Formula & Space group & Case & Functional & Remark & Result & measured \\
\hline
wurtzite BN & - & [0001] axis strained uniaxially by +1.5% & PBEsol+D3(BJ) & - & calculated energy gap 4.88 eV & unstrained BN (hexagonal, P63/mmc): band gap = 6.0 eV (direct) \\
Nb4Zr2C3 & C2/m & - & PET-OMAD-S (machine-learned potential) & - & VRH shear modulus G 57.07 GPa; isotropic Young's modulus in the Voigt–Reuss–Hill (VRH) scheme 153.0 GPa; Hill-averaged Poisson ratio 0.341; polycrystalline longitudinal elastic wave velocity v_l 5.647 km/s; speed of sound (shear waves, polycrystal) 2.776 km/s; θ_D from the mean sound velocity 378.8 K & - \\
Hf₂ZrSiO₈ & R3m & - & SevenNet-0 (machine-learned potential) & - & formation energy from the elements -2.97 eV atom⁻¹ & - \\
SiPCl & P1 & [001] axis strained uniaxially by -0.8% & r²SCAN+D3(BJ) & - & volume 26.1 Å³/atom & - \\
NiF2 & - & sheet & HSE06 & - & electron affinity χ 3.71 eV & - \\
Ga₅PSb₄ & P4/mmm & - & PET-OMAD-S (machine-learned potential) & doubtful: it relaxed to a cell whose proportions differ from the given one's by over 8% & formation energy from the elements 0.15 eV atom⁻¹ & - \\
GaAlO₃ & R3c & - & r2SCAN & - & harmonic average of the effective mass of holes over crystal directions 1.500 m₀ & - \\
wurtzite-derived ZnSiN₂ & - & +1.6% (010) biaxial strain & PBEsol & - & energy difference ΔE with respect to the unstrained lattice 6.591 meV/atom; average in-plane stress (σ_xx + σ_yy)/2 (tensile > 0) 6.466 GPa & - \\
WMo₇N₈ & Cm & +1.5% (010) biaxial strain & r2SCAN & - & average DOS within approximately ±0.4 eV of the Fermi level 0.375 states/eV per atom; energy difference ΔE with respect to the unstrained lattice 10.55 meV/atom; average in-plane stress (σ_xx + σ_yy)/2 (tensile > 0) 11.01 GPa & - \\
Mg₂LaPt₉ & R-3m & - & PET-OMat-S (machine-learned potential) & - & lowest optical phonon frequency at Γ (imaginary shown as negative) 24.36 cm-1 & - \\
Ba₂ZrTiO₆ & P4/mmm & +3% (100) biaxial strain & PBEsol & - & calculated energy gap 1.94 eV & unstrained Ba2ZrTiO6 (alloy, Pm-3m): band gap = 3.3 eV (diffuse reflectance) \\
ScCu₂InO₄ & P-3m1 & -3% (0001) biaxial strain & PBE & - & average in-plane stress (σ_xx + σ_yy)/2 (tensile > 0) -6.500 GPa & - \\
Sc₂PbHfO₆ & R-3 & at a pressure of 3 GPa & PBE0 & - & calculated min. direct gap 5.130 eV & - \\
MgInGaO₄ & Imma & - & HSE06@PBE & - & calculated min. direct gap 3.781 eV & - \\
ScAl5N6 & C2/m & - & GW (G0W0@PBE) & - & calculated min. direct gap 4.922 eV & - \\
L12 Pt₃Zn & - & - & TPSS & - & volume 14.8 Å³/atom & volume = 14.75 Å³/atom (diffraction) \\